{"formula": "cubic SiI₄ (silicon tetraiodide)", "sg": "Pa3̄, #205", "xc": "rVV10", "V/N [Å^3/atom]": 41.1, "measured": "volume = 42.98 Å³/atom (diffraction)"}
{"formula": "alpha-iron tetraphosphide", "sg": "P2₁/c, #14", "xc": "revPBE+D3", "V/N [Å^3/atom]": 13.7, "measured": "FeP4 (C2221): volume = 14.13 Å³/atom (diffraction)"}
{"formula": "Pd3Pb", "sg": "Pm-3m", "xc": "r2SCAN", "V/N [Å^3/atom]": 16.9, "measured": "volume = 16.16 Å³/atom (diffraction)"}
{"formula": "monoclinic KSb₅S₈", "sg": "Pc, #7", "xc": "PBEsol", "V/N [Å^3/atom]": 24.9}
{"formula": "tetragonal CeB₄ (cerium tetraboride)", "sg": "P4/mbm, #127", "xc": "RPBE", "V/N [Å^3/atom]": 10.7, "measured": "volume = 10.64 Å³/atom (diffraction)"}
{"formula": "tetragonal barium peroxide", "xc": "PBE", "V/N [Å^3/atom]": 17.0, "measured": "volume = 16.52 Å³/atom (diffraction)"}
{"formula": "rock-salt TmTe", "sg": "Fm-3m", "case": "4f electrons in the valence", "xc": "BLYP", "V/N [Å^3/atom]": 33.6, "measured": "volume = 31.95 Å³/atom (diffraction)"}
{"formula": "B20 PtAl", "sg": "P2₁3, #198", "xc": "r²SCAN+rVV10", "V/N [Å^3/atom]": 14.4}
{"formula": "hexagonal intermetallic Ti₂Ga", "sg": "P6₃/mmc, #194", "xc": "PET-OMat (a learned potential that was trained on PBE), at its own relaxed structure and not DFT's", "V/N [Å^3/atom]": 16.2, "measured": "volume = 16.15 Å³/atom (diffraction)"}
{"formula": "orthorhombic potassium copper niobium sulfide K₂CuNbS₄", "sg": "Fddd, #70", "xc": "MS2", "V/N [Å^3/atom]": 26.5, "measured": "volume = 26.50 Å³/atom (diffraction)"}
{"formula": "AlB2-type magnesium diboride", "xc": "r2SCAN", "V/N [Å^3/atom]": 9.6, "measured": "volume = 9.68 Å³/atom (diffraction)"}
{"formula": "Rb2Zn3(SeO3)4", "sg": "P21/c", "xc": "HSEsol", "V/N [Å^3/atom]": 17.4, "measured": "volume = 17.32 Å³/atom (293 K, diffraction)"}
{"formula": "full-Heusler Co₂MnSi", "xc": "B3LYP", "V/N [Å^3/atom]": 11.3, "measured": "volume = 11.09 Å³/atom (diffraction)"}
{"formula": "orthorhombic intermetallic HfAu₃", "sg": "Pmmn, #59", "xc": "r2SCAN", "V/N [Å^3/atom]": 17.9}
{"formula": "cubic SiP₂O₇ (silicon pyrophosphate)", "sg": "Pa3̄, #205", "xc": "r²SCANh", "V/N [Å^3/atom]": 11.2, "measured": "SiP2O7 (P21/c): volume = 10.88 Å³/atom (diffraction)"}
{"formula": "ZrB12", "sg": "Fm-3m", "xc": "PBEsol", "V/N [Å^3/atom]": 7.7, "measured": "volume = 7.81 Å³/atom (140 K, diffraction)"}
{"formula": "La4FeSb2S10", "sg": "Pbcm", "xc": "r²SCAN+D4", "V/N [Å^3/atom]": 22.5, "measured": "volume = 22.43 Å³/atom (293 K, diffraction)"}
{"formula": "beta-PbO2", "sg": "P42/mnm", "xc": "r²SCANh", "V/N [Å^3/atom]": 13.9, "measured": "volume = 13.87 Å³/atom (diffraction)"}
{"formula": "rhombohedral TlBiS₂ (thallium bismuth sulfide)", "sg": "R3̄m, #166", "xc": "r²SCAN-L", "V/N [Å^3/atom]": 27.5, "measured": "volume = 26.59 Å³/atom (295 K, diffraction)"}
{"formula": "hexagonal intermetallic Zr₅Pb₃", "sg": "P6₃/mcm, #193", "xc": "rVV10", "V/N [Å^3/atom]": 24.3, "measured": "volume = 23.04 Å³/atom (diffraction)"}
{"formula": "zircon-type holmium orthovanadate", "xc": "HSE06+D3", "V/N [Å^3/atom]": 12.8, "measured": "volume = 13.30 Å³/atom (diffraction)"}
{"formula": "Co2MnSn", "sg": "Fm-3m", "xc": "vdW-DF-cx", "V/N [Å^3/atom]": 12.9, "measured": "volume = 13.57 Å³/atom (diffraction)"}
{"formula": "rutile manganese(II) fluoride", "xc": "OFR2", "V/N [Å^3/atom]": 12.8, "measured": "volume = 13.11 Å³/atom (diffraction)"}
{"formula": "orthorhombic zirconium tin sulfide ZrSnS₃", "sg": "Pnma, #62", "xc": "vdW-DF-cx", "V/N [Å^3/atom]": 23.1, "measured": "volume = 23.63 Å³/atom (295 K, diffraction)"}
{"formula": "cubic intermetallic CePt₂", "sg": "Fd3̄m, #227", "xc": "HSEsol", "V/N [Å^3/atom]": 19.0}
{"formula": "trirutile cobalt antimonate", "xc": "r²SCAN+D3", "V/N [Å^3/atom]": 11.2, "measured": "volume = 11.14 Å³/atom (diffraction)"}
{"formula": "monoclinic zirconium dioxide", "xc": "SCAN", "V/N [Å^3/atom]": 11.8, "measured": "volume = 11.70 Å³/atom (diffraction)"}
{"formula": "tetragonal pentamolybdenum trisilicide", "sg": "I4/mcm, #140", "xc": "r²SCAN+D3", "V/N [Å^3/atom]": 14.0, "measured": "volume = 14.17 Å³/atom (diffraction)"}
{"formula": "orthorhombic cerium rhodium arsenide CeRhAs", "sg": "Pnma, #62", "xc": "HSE06", "V/N [Å^3/atom]": 21.3, "measured": "volume = 19.92 Å³/atom (diffraction)"}
{"formula": "double perovskite strontium yttrium niobate", "xc": "r²SCAN+D3", "V/N [Å^3/atom]": 14.0, "measured": "volume = 14.05 Å³/atom (293 K, diffraction)"}
{"formula": "B11 TiAg", "sg": "P4/nmm, #129", "xc": "r²SCANh", "V/N [Å^3/atom]": 17.1, "measured": "TiAg (P4/mmm): volume = 17.17 Å³/atom (diffraction)"}
{"formula": "monoclinic KZn₄(BO₃)₃", "sg": "P2/c, #13", "xc": "HSE06", "V/N [Å^3/atom]": 13.0, "measured": "volume = 12.70 Å³/atom (diffraction)"}